Q: What does PBE+D3 give for zinc-blende HgSe (space group F-43m) (+4.5% biaxial strain in the (001) plane) (remark: without LO-TO splitting)?
A: The highest zone-center phonon frequency is 126 cm-1.
Measurements on unstrained HgSe (F-43m) find a highest zone-centre phonon of 132 cm⁻¹ (far-infrared reflectivity).